Simulation summary

| crystal | space group | system | functional | remark | theoretical smallest direct gap [eV] | experimental value |
|---|---|---|---|---|---|---|
| hexagonal diamond Si | - | +1% uniaxial strain along [1-100], other dimensions held | PBE0 | - | 2.356 | unstrained Si (phase not stated): smallest direct gap 3.4 eV (4.2 K, at Γ point) |
| PtNa$_2$H$_4$ | I4/mmm | +3% biaxial strain in the (100) plane | PBE0@PBE | - | 3.927 | - |
| AlGaSc$_2$O$_6$ | R3 | - | PBE0 | - | 6.947 | - |
| Rb$_3$Cl$_2$I | P-6m2 | on the lattice of K3Cl2I | GW (G0W0 from PBE) | - | 5.849 | - |
| TaPb$_2$ScO$_6$ | Amm2 | +4.5% biaxial strain in the (100) plane | HSEsol | - | 3.725 | - |
| ordered KCl$_{0.5}$Br$_{0.5}$ | R-3m | +1.5% biaxial strain in the (0001) plane | GGA-PBEsol | - | 4.542 | - |
| SnBi4Te7 | P-3m1 | +3.6% biaxial strain in the (0001) plane, other dimensions held | rev-vdW-DF2 | - | 0.252 | - |
| rock salt AgCl | - | +1.6% uniaxial strain along [001] | GW (G0W0 from PBE) | - | 4.476 | unstrained AgCl (Fm-3m): smallest direct gap 5.15 eV (single crystal, direct transition at zone centre) |
| vacancy-ordered double perovskite PtCs$_2$Br$_6$ | - | - | GGA-PBE | - | 1.441 | optical gap 1.88 eV (powder) |
| AlGaAsSb | R3m | - | HSE06@PBE | - | 1.023 | - |
| BaNCTeCl | P21/m | +1.2% biaxial strain in the (100) plane | mBJ | - | 3.447 | - |
| ordered Ga$_{0.5}$Al$_{0.5}$N | P3m1 | +0.75% biaxial strain in the (0001) plane | HSE06@PBE | - | 3.921 | - |
| cubic perovskite ScLaO$_3$ | Pm-3m | - | GGA-PBEsol | - | 2.762 | ScLaO3 (Pnma): band gap 6.0 eV (onset of optical conductivity) |
| In2PAs | P-4m2 | - | r2SCAN+D3(BJ) | - | 0.607 | - |
| NaSbF6 | Fm-3m | - | r2SCANh | - | 6.955 | - |
| ordered In$_{0.5}$Al$_{1.5}$O$_3$ | Pm | - | GGA-PBE | - | 1.915 | - |
| ordered ZnS$_{0.5}$Te$_{0.5}$ | P3m1 | - | LDA (VWN) | doubtful: the gap is so narrow that the bands may be crossed or inverted | 0.123 | - |
| ordered In$_{0.5}$Al$_{0.5}$N | P3m1 | - | HSEsol | - | 2.048 | In0.5Al0.5N (alloy, wurtzite, P63mc): optical gap 2.56 eV (film, sputtered on sapphire, degenerate n-type 10^20-10^21 cm-3, Burstein-Moss shifted) |
| CuSbS2O8 | Pm | - | HSE | doubtful: the step to a band edge, which was taken from another method's bands, may not hold here | 1.711 | - |
| rock-salt RbBr | Fm-3m | at 2 GPa | HSE06@PBE | - | 5.663 | RbBr (rocksalt, Fm-3m) at ambient pressure: band gap 7.4 eV |
| MgB$_2$Br$_8$ | P-3m1 | at 8 GPa | PBE+D3(BJ) | - | 1.656 | - |
| perovskite MgKF$_3$ | Pm-3m | - | HSE06@PBE | - | 9.857 | - |
| hexagonal delafossite CuScO$_2$ | - | +0.8% biaxial strain in the (0001) plane | HSE | doubtful: the step to a band edge, which was taken from another method's bands, may not hold here | 3.881 | unstrained CuScO2 (3-layer polytype, R-3m): optical gap 3.88 eV (powder, UV-vis absorption spectra) |
| YInGa2O6 | P-3m1 | +3% biaxial strain in the (0001) plane, other dimensions held | HSE06@PBE | - | 3.264 | - |
| Ga$_2$InN$_3$ | C222 | - | PBE0 | - | 2.577 | - |
| Tl5Cl9 | R-3c | at 6 GPa | HSE06@PBE | - | 2.559 | - |
| GaNbO4 | Cmmm | - | HSE | - | 3.048 | - |
| Ti₂CaBaO₆ | Pm | - | HSE | - | 3.704 | - |
| ordered Ti$_{0.5}$Zr$_{0.5}$S$_2$ | P3m1 | - | GGA-PBEsol | - | 0.332 | - |
| HfSiO$_4$ | I-4m2 | - | GW (G0W0 from PBE) | - | 6.096 | - |